[LAK] B2 MgAg [Pm-3m]: B0 = 58 GPa; vs measured: bulk modulus = 65.5 GPa (beta', single crystal, 300 K, from single-crystal elastic constants)
[RPBE] cubic perovskite SrGeO3: B0 = 142 GPa; vs measured: bulk modulus = 203 GPa (powder, synchrotron X-ray diffraction at 22-55 GPa)